With PBE+D3(BJ), we obtain for 2H-aluminum nitride (at 12 gigapascals) a direction-averaged hole mass m$_h$ (harmonic mean) of 0.679 m₀. With DFT (PBEsol), we obtain for La$_2$Co$_2$AlAs (lanthanum cobalt aluminum arsenide) (space group No. 99) (+1.5% (001) biaxial strain, out-of-plane dimension fixed) a calculated E$_{gap}$ of 0.00 eV. Calculations on SrZnRuO$_4$ (strontium zinc ruthenium oxide) (space group No. 107) with DFT (PBEsol) yield a volume of 12.4 Å3/atom. With DFT (r2SCAN), we obtain for the La-Sn compound La$_5$Sn$_3$ (space group No. 193) an average DOS within approximately ±0.4 eV of the Fermi level of 0.891 states/eV per atom. In the lab, Li2Te (Fm-3m) shows a volume of 22.93 Å³/atom (diffraction). Calculations on antifluorite Li2Te (space group Fm-3m) with DFT (PBEsol) yield a volume of 22.3 Å3/atom. Calculations on ordered Hg$_{0.5}$Zn$_{0.5}$S (space group No. 156) with MACE-MPA-0+D3(BJ) (machine-learned potential) yield a lowest zone-center optical phonon frequency (negative if imaginary) of 15.30 cm-1. Calculations on La3LuO6 (space group P3m1) with SevenNet-l3i5 (machine-learned potential) yield a volume of 15.7 Å3/atom. Calculations on TiGeSi (space group F222) with r2SCAN+rVV10 yield a volume of 14.8 Å3/atom. With DFT (PBE), we obtain for SnGe (space group F-43m) (at 4.5 GPa) (remark: without LO-TO splitting) an ω$_{max}$(Γ) of 242 cm-1. With PET-OMat-S (machine-learned potential), we obtain for SnSi3CGe3 (space group R3m) a lowest zone-center optical phonon frequency (negative if imaginary) of 76.98 cm-1. In the lab, unstrained TiN (Fm-3m) shows a volume of 9.49 Å³/atom (diffraction). With MEAM (force field), we obtain for rock-salt titanium nitride (+0.75% equibiaxial strain in (001)) a volume of 9.7 Å3/atom. When Ge (Fd-3m) is measured, the shear modulus is 54.8 GPa, the Young's modulus is 130 GPa, the C11 is 126 GPa (cubic, single crystal), the C12 is 48.3 GPa (single crystal, 298 K, adiabatic) and the C44 is 66.66 GPa (single crystal, 298 K). With DFT (PBEsol), we obtain for diamond-cubic germanium an average DOS within approximately ±0.2 eV of the Fermi level of 0.018 states/eV per atom, a G$_{VRH}$ of 48.01 GPa, an aggregate Young's modulus Y (VRH) of 116.4 GPa, a C$_{11}$ of 114.5 GPa, a C$_{12}$ of 43.81 GPa and a C$_{44}$ of 58.91 GPa.